Computed values

| Crystal | Symmetry | Case | measured | Theory | Remark | Result |
|---|---|---|---|---|---|---|
| Si3CGe2 | Imm2 | +2% uniaxial strain along [010] | - | GFN1-xTB (tight binding) | - | atomic volume 18.4 Å^3/atom |
| ordered Co2Si0.25Ge0.75 | P-6m2 | under an applied pressure of 2.5 GPa | - | LAK | - | D(E) averaged from about 0.4 eV below to about 0.4 eV above E_F 0.857 states/eV per atom |
| ordered Ca0.5Sr0.5NbO3 | P4/mmm | - | - | LAK | - | theoretical E_gap 0.00 eV |
| IrNbPtTa5 | Pmm2 | - | - | DFT (PBE) | - | atomic volume 17.3 Å^3/atom |
| CaF2 | Fm-3m | - | smallest direct gap = 11.7 eV (fluorite, single crystal, Γ15-Γ1 interband transition, above exciton peak, reflection spectra) | hybrid DFT (HSE06) | - | theoretical minimum direct band gap 9.482 eV |
| Ag2CaGeO4 | I-42m | - | - | DFT (PBEsol) | - | atomic volume 15.0 Å^3/atom |
| Ba2Mn2OSb2 | P63/mmc | - | band gap = 0.59 eV (single crystal, transport gap) | DFT (r2SCAN) | not the ground state | theoretical E_gap 0.00 eV |
| siderite (FeCO3) | R-3c | - | volume = 9.75 Å³/atom (diffraction) | PET-OMat-S (machine-learned potential) | - | atomic volume 10.2 Å^3/atom |
| B2 CoGa | Pm-3m | -3.6% uniaxial strain parallel to [110] | - | RPBE | - | lowest Γ-point phonon frequency excluding acoustic modes (imaginary reported as negative) 205.7 1/cm |
| ordered Ta0.5Nb0.5Te2 | - | free-standing 2D crystal | - | HSEsol | doubtful: this k-mesh is coarse for a metal | E_vac − E_F 5.04 eV |
| 2H-CuO2Sc | P63/mmc | +1.2% equibiaxial strain in (10-10) | unstrained CuO2Sc (P63/mmc): volume = 12.79 Å³/atom (300 K, diffraction) | rigid-ion Morse (force field) | - | atomic volume 12.9 Å^3/atom |
| F10KScV2 | Pmma | - | - | PBE+U | - | atomic volume 13.7 Å^3/atom |
| lanthanum lutetium oxide | P3m1 | - | - | SCAN | - | m_e* 1.10 m_0 |
| SeTe3VW | P3m1 | (0001) plane strained biaxially by +2.4%, remaining dimensions unchanged | - | DFT-LDA | - | D(E) averaged from about 0.2 eV below to about 0.2 eV above E_F 0.353 states/eV per atom; spin polarization near the Fermi level -15.65 %; highest spin magnetic moment among all atomic sites 0.722 μ_B |
| rutile-type silica | - | - | optical gap = 8.75 eV (single crystal, 290 K, optical absorption threshold) | DFT (PBEsol) | - | theoretical minimum direct band gap 5.667 eV |
| matlockite (PbFCl) | P4/nmm | - | - | PET-OMat-S (machine-learned potential) | - | lowest Γ-point phonon frequency excluding acoustic modes (imaginary reported as negative) 36.45 1/cm |
| BiLiO12V4 | P-1 | under an applied pressure of 10 GPa | - | LAK | doubtful | m_e* 2.58 m_0 |
| HfMgO6SiZn | R3 | - | - | GW (G0W0@PBE) | - | theoretical E_gap 5.78 eV |
| IrO8Ru3 | P2/m | under +3% shear between [100] and [001] | - | DFT (PBE) | - | D(E) averaged from about 0.4 eV below to about 0.4 eV above E_F 0.607 states/eV per atom; energy relative to the unstrained structure 6.422 meV atom⁻¹; τ 6.402 GPa |
| CuK3MnO4 | Cmcm | - | - | PBE+U | - | highest spin magnetic moment among all atomic sites 3.780 μ_B |
| gray tin (tin) | - | - | bulk modulus = 42.5 GPa (semiconducting form) | WC | - | incompressibility 42 GPa |
| ordered W0.375Mo0.625N | P-3m1 | under an applied pressure of 12 GPa | - | PW91 | - | D(E) averaged from about 0.4 eV below to about 0.4 eV above E_F 0.375 states/eV per atom |
| InO6Sc3 | R3 | - | - | DFT (PBEsol) | - | theoretical minimum direct band gap 3.923 eV |
| ZrMnAs | Pnma | - | - | DFT (PBE) | - | a 6.633 Å; b-axis lattice constant 3.749 Å; unit-cell edge length c 7.757 Å |